{"formula": "cubic Cu3NbPo4", "sg": "P-43m, no. 215", "xc": "r2SCAN meta-GGA", "remark": "with spin-orbit coupling", "energy above the convex hull of competing phases [meV per atom]": 58}
{"formula": "hexagonal AlTi2HfC2", "sg": "P6_3/mmc, no. 194", "case": "(20-21) surface plane", "xc": "r2SCAN meta-GGA", "γ_surf [J/m^2]": 2.22}
{"formula": "rhombohedral ZnPdB2O6", "sg": "R-3, no. 148", "xc": "r²SCAN+rVV10", "bulk modulus B [GPa]": 182}
{"formula": "monoclinic GdLi3I6", "sg": "C2/m, no. 12", "xc": "r2SCAN meta-GGA", "remark": "the magnetic order is undecided", "maximum magnetic moment on an individual atom [Bohr magnetons]": 7.00, "magnetic polarization J [T]": 0.23, "energy advantage of parallel spin alignment over the best alternative arrangement [meV per magnetic atom]": 0.0}
{"formula": "trigonal HfSrTeO6", "sg": "P312, no. 149", "xc": "PBE0", "total magnetic moment per atom [μB/atom]": 0.00}
{"formula": "VF4", "sg": "P21/c", "xc": "r²SCAN+U+rVV10", "total magnetic moment per atom [μB/atom]": 0.00}
{"formula": "cubic Al4Ni5Si4", "sg": "P-43m, no. 215", "case": "neutral point defect Vac_{Ni}", "xc": "r2SCAN meta-GGA", "total magnetic moment change ΔM upon vacancy formation [Bohr magnetons]": 0.00}
{"formula": "trigonal V2TiN3", "sg": "P-3m1, no. 164", "xc": "r2SCAN meta-GGA", "bulk modulus B [GPa]": 273}
{"formula": "Ni2Pd3Te5Se5", "sg": "Cm", "xc": "r²SCAN+rVV10", "modulus of rigidity (G) [GPa]": 27, "E-modulus [GPa]": 71}
{"formula": "rhombohedral Pa3KP4", "sg": "R-3m, no. 166", "case": "(0001) surface plane", "xc": "r2SCAN meta-GGA", "γ_surf [J/m^2]": 0.58}
{"formula": "InAlSiS4", "sg": "I222", "xc": "r2SCAN meta-GGA", "modulus of rigidity (G) [GPa]": 13, "E-modulus [GPa]": 33}
{"formula": "monoclinic CdCaTeO5", "sg": "C2, no. 5", "xc": "r2SCAN meta-GGA", "total magnetic moment per atom [μB/atom]": 0.00}
{"formula": "Ca2Rh3Ir3B4", "sg": "P2/m", "case": "(100) surface", "xc": "r2SCAN meta-GGA", "γ_surf [J/m^2]": 2.24}
{"formula": "tetragonal BiW3Ta26", "sg": "P4/mmm, no. 123", "xc": "r²SCAN+rVV10", "density [g/cm^3]": 16.93, "cohesive energy E_c [eV/atom]": 8.12, "total density of states (TDOS) at E_F [per eV per atom]": 1.02}
{"formula": "brookite TiO2", "xc": "r²SCAN+U", "volume per atom [A^3/atom]": 10.8, "experimental value": "volume 10.72 Å³/atom (diffraction)"}
{"formula": "triclinic W4Mg3O16", "sg": "P-1, no. 2", "xc": "r²SCAN+U", "modulus of rigidity (G) [GPa]": 53, "E-modulus [GPa]": 135}
{"formula": "tetragonal Al8Cu4Hf", "sg": "I4/mmm, no. 139", "xc": "r2SCAN meta-GGA", "total magnetic moment per atom [μB/atom]": 0.00}
{"formula": "monoclinic Sn3Al2Ir3Os3Ta5Li2", "sg": "C2, no. 5", "case": "(30-2) surface plane", "xc": "r2SCAN meta-GGA", "γ_surf [J/m^2]": 2.24}
{"formula": "monoclinic Be6Mg2Te3Se5", "sg": "Pm, no. 6", "case": "carriers: holes", "xc": "HSE06 hybrid DFT", "smallest eigenvalue of the hole effective mass tensor (HSE06, spin-orbit interaction neglected) [m_0]": 0.37, "m_h* (HSE06, no SOC, heaviest direction) [m_0]": 1.45, "assured HSE06 hole DOS effective mass without spin-orbit coupling [m_0]": 0.93, "valence-band N_v*K* (HSE06 hybrid functional, w/o SOC)": 1.5, "assured hole Fermi surface complexity factor (HSE06, without SOC)": 1.5, "smallest direct gap between the top valence band and the next lower band near the valence band maximum (HSE06, no spin-orbit coupling) [eV]": 0.04}
{"formula": "rhombohedral ScAuO2", "sg": "R-3m, no. 166", "xc": "the study of doping limits (r²SCAN, against HSE06's band edges)", "p-type pinning energy relative to the VBM [eV]": -1.38, "n-type doping limit (E_CBM − E_F) [eV]": 1.95}
{"formula": "orthorhombic Mo4N3", "sg": "Imm2, no. 44", "xc": "r²SCAN+rVV10", "ΔE_f [eV/atom]": -0.54}
{"formula": "orthorhombic MgS2O3", "sg": "Pnma, no. 62", "xc": "r2SCAN meta-GGA", "ΔE_f [eV/atom]": -1.56}
{"formula": "Li2BaGeS4", "sg": "I-42m", "xc": "r2SCAN meta-GGA", "total magnetic moment per atom [μB/atom]": 0.00}
{"formula": "Pb8Cd(BO3)6", "sg": "R-3", "xc": "r2SCAN meta-GGA", "volume per atom [A^3/atom]": 15.4}
{"formula": "tetragonal AlNaGe", "sg": "P4/nmm, no. 129", "xc": "r²SCAN+rVV10", "volume per atom [A^3/atom]": 20.9, "experimental value": "volume 21.46 Å³/atom (diffraction)"}
{"formula": "orthorhombic Pt3CaO6", "sg": "Cmmm, no. 65", "case": "(001) surface plane", "xc": "r2SCAN meta-GGA", "remark": "may be polar", "γ_surf [J/m^2]": 1.55}
{"formula": "monoclinic Sn7InCd7Cu16GdTe24S8", "sg": "Cm, no. 8", "xc": "r²SCAN+rVV10", "remark": "the magnetic order is undecided", "maximum magnetic moment on an individual atom [Bohr magnetons]": 6.96, "magnetic polarization J [T]": 0.05, "energy advantage of parallel spin alignment over the best alternative arrangement [meV per magnetic atom]": 0.0}
{"formula": "Li7Hf14N18", "sg": "C2/m", "xc": "r2SCAN meta-GGA", "modulus of rigidity (G) [GPa]": 157, "E-modulus [GPa]": 375}
{"formula": "defect chalcopyrite In2CdTe4", "xc": "r²SCAN+rVV10", "density [g/cm^3]": 5.73, "energy above the convex hull of competing phases [meV per atom]": -18, "cohesive energy E_c [eV/atom]": 2.85, "experimental value": "density 5.9 g/cm³ (defect chalcopyrite)"}
{"formula": "orthorhombic CrTa11Ge24", "sg": "C222, no. 21", "xc": "DFT (PBEsol)", "volume per atom [A^3/atom]": 15.7}
{"formula": "triclinic V6Fe4Cu3O24", "sg": "P-1, no. 2", "xc": "r²SCAN+U", "volume per atom [A^3/atom]": 12.4, "experimental value": "volume 12.48 Å³/atom (diffraction)"}
{"formula": "tetragonal Cu4Te2SeCl", "sg": "I-42m, no. 121", "xc": "r²SCAN+rVV10", "density [g/cm^3]": 5.93, "energy above the convex hull of competing phases [meV per atom]": 34, "cohesive energy E_c [eV/atom]": 3.41, "total density of states (TDOS) at E_F [per eV per atom]": 0.44}